First-principles data

When stannic sulfide (No. 227) is calculated with PBEsol, the elastic constant C44 is 34.67 GPa, the Poisson's ratio (Hill average) is 0.230, the longitudinal speed of sound in a polycrystal is 4.205 km/s, the transverse speed of sound in a polycrystal is 2.490 km/s and the elastic Debye temperature is 288.2 K.

When Nb5Sn3 (No. 140) is calculated with PET-OMAD-S (machine-learned potential), the elastic constant C44 is 71.73 GPa, the Poisson's ratio (Hill average) is 0.281, the longitudinal speed of sound in a polycrystal is 5.429 km/s, the transverse speed of sound in a polycrystal is 2.998 km/s and the elastic Debye temperature is 372.6 K.

When Bi5Sb3 (No. 160) is calculated with PET-OMAD-S (machine-learned potential), the elastic constant C44 is 23.31 GPa, the Poisson's ratio (Hill average) is 0.279, the longitudinal speed of sound in a polycrystal is 2.655 km/s, the transverse speed of sound in a polycrystal is 1.470 km/s and the elastic Debye temperature is 152.3 K.

When indium monophosphide (No. 186) (at the lattice parameters of InAs) is calculated with PBEsol, the elastic constant C44 is 24.98 GPa, the Poisson's ratio (Hill average) is 0.187, the longitudinal speed of sound in a polycrystal is 4.235 km/s, the transverse speed of sound in a polycrystal is 2.627 km/s and the elastic Debye temperature is 283.2 K. In the lab, unstrained InP (F-43m) shows a Poisson's ratio of 0.292 (isotropic average of measured elastic constants) and a Debye temperature of 420 K. In the lab, unstrained InP (zincblende, F-43m) shows a longitudinal speed of sound of 5.13 km/s (300 K) and a transverse speed of sound of 3.1 km/s (300 K).

We ran PBE on ordered In0.5Ga0.5Sb (No. 156) and found that its elastic constant C44 is 18.71 GPa, its Poisson's ratio (Hill average) is 0.259, its Vickers hardness (empirical estimate) is 3.382 GPa, its longitudinal speed of sound in a polycrystal is 3.616 km/s, its transverse speed of sound in a polycrystal is 2.061 km/s and its elastic Debye temperature is 211.1 K.

When ordered PbS0.2Te0.8 (No. 139) is calculated with GFN1-xTB (tight binding), the elastic constant C44 is 12.61 GPa and the Poisson's ratio (Hill average) is 0.299.

We ran PBE on ordered Ga0.5Al0.5Bi (No. 156) (remark: doubtful) and found that its elastic constant C44 is 16.43 GPa, its Poisson's ratio (Hill average) is 0.276, its longitudinal speed of sound in a polycrystal is 3.137 km/s, its transverse speed of sound in a polycrystal is 1.745 km/s and its elastic Debye temperature is 179.6 K.

We ran SevenNet-l3i5+D3(BJ) (machine-learned potential) on Pb2CaI6 (No. 156) and found that its elastic constant C44 is 4.47 GPa and its Poisson's ratio (Hill average) is 0.305.

We ran PBE on HgSiNP (No. 156) and found that its elastic constant C44 is 31.66 GPa, its Poisson's ratio (Hill average) is 0.290, its longitudinal speed of sound in a polycrystal is 4.745 km/s, its transverse speed of sound in a polycrystal is 2.582 km/s and its elastic Debye temperature is 328.7 K.

When TiV3O6 (R3) is calculated with PET-OMat-S (machine-learned potential), the elastic constant C44 is 69.81 GPa, the Poisson's ratio (Hill average) is 0.340, the longitudinal speed of sound in a polycrystal is 7.808 km/s, the transverse speed of sound in a polycrystal is 3.842 km/s and the elastic Debye temperature is 580.9 K.

We ran GFN1-xTB (tight binding) on InGa5As6 (No. 146) and found that its elastic constant C44 is 21.07 GPa, its Poisson's ratio (Hill average) is 0.298, its Vickers hardness (empirical estimate) is 4.123 GPa, its longitudinal speed of sound in a polycrystal is 4.262 km/s, its transverse speed of sound in a polycrystal is 2.285 km/s and its elastic Debye temperature is 262.8 K.

When HT-lithium cobalt dioxide is calculated with PBEsol, the elastic constant C44 is 62.98 GPa.

We ran SevenNet-0 (machine-learned potential) on Ta2NbN3 (No. 174) and found that its elastic constant C44 is 107.3 GPa, its Poisson's ratio (Hill average) is 0.378, its longitudinal speed of sound in a polycrystal is 5.789 km/s, its transverse speed of sound in a polycrystal is 2.564 km/s and its elastic Debye temperature is 380.1 K.

When purple gold (AuAl2) is calculated with PBE, the elastic constant C44 is 51.38 GPa, the Poisson's ratio (Hill average) is 0.333, the longitudinal speed of sound in a polycrystal is 4.615 km/s, the transverse speed of sound in a polycrystal is 2.312 km/s and the elastic Debye temperature is 292.1 K. Experimentally, it has a Debye temperature of 192 K (from 197Au recoil-free fraction, Mössbauer recoil-free fraction).

We ran MACE-MPA-0 (machine-learned potential) on Ni5Pd3 (I4/mmm) and found that its elastic constant C44 is 117.2 GPa.

When ordered AlP0.5As0.5 (No. 115) is calculated with PET-OMAD-S (machine-learned potential), the elastic constant C44 is 50.35 GPa, the Poisson's ratio (Hill average) is 0.283, the Vickers hardness (empirical estimate) is 5.816 GPa, the longitudinal speed of sound in a polycrystal is 6.444 km/s, the transverse speed of sound in a polycrystal is 3.543 km/s and the elastic Debye temperature is 422.0 K.

We ran PBEsol on Cu3In (Pm-3m) and found that its elastic constant C44 is 69.40 GPa, its Poisson's ratio (Hill average) is 0.355, its longitudinal speed of sound in a polycrystal is 4.511 km/s, its transverse speed of sound in a polycrystal is 2.139 km/s and its elastic Debye temperature is 299.6 K.

We ran PET-OMat-S (machine-learned potential) on ordered Sc0.5Al0.5N (No. 156) (5 GPa) and found that its elastic constant C44 is 70.00 GPa, its Poisson's ratio (Hill average) is 0.339, its longitudinal speed of sound in a polycrystal is 8.636 km/s, its transverse speed of sound in a polycrystal is 4.265 km/s and its elastic Debye temperature is 619.0 K.

When NbCo2Ru (P4/mmm) is calculated with SevenNet-0 (machine-learned potential), the elastic constant C44 is 75.88 GPa, the Poisson's ratio (Hill average) is 0.384, the longitudinal speed of sound in a polycrystal is 5.483 km/s, the transverse speed of sound in a polycrystal is 2.376 km/s and the elastic Debye temperature is 339.6 K.

When Sc4YN5 (I4/mmm) is calculated with PET-OMAD-S (machine-learned potential), the elastic constant C44 is 150.0 GPa, the Poisson's ratio (Hill average) is 0.185, the longitudinal speed of sound in a polycrystal is 9.114 km/s, the transverse speed of sound in a polycrystal is 5.668 km/s and the elastic Debye temperature is 816.1 K.

We ran PET-OMAD-S (machine-learned potential) on Ta6AlSnC4 (No. 187) and found that its elastic constant C44 is 102.2 GPa, its Poisson's ratio (Hill average) is 0.306, its longitudinal speed of sound in a polycrystal is 4.992 km/s, its transverse speed of sound in a polycrystal is 2.639 km/s and its elastic Debye temperature is 369.3 K.

When Fe4CoPtNi2 (No. 123) is calculated with MACE-MPA-0 (machine-learned potential), the elastic constant C44 is 110.7 GPa.

We ran SevenNet-l3i5 (machine-learned potential) on MnCoPd3Ni3 (P-4m2) and found that its elastic constant C44 is 88.82 GPa, its Poisson's ratio (Hill average) is 0.336, its longitudinal speed of sound in a polycrystal is 5.213 km/s, its transverse speed of sound in a polycrystal is 2.592 km/s and its elastic Debye temperature is 368.9 K.

When HgZnSeTe (R3m) is calculated with MACE-MPA-0 (machine-learned potential), the elastic constant C44 is 13.53 GPa, the Poisson's ratio (Hill average) is 0.331, the longitudinal speed of sound in a polycrystal is 3.077 km/s, the transverse speed of sound in a polycrystal is 1.546 km/s and the elastic Debye temperature is 165.7 K.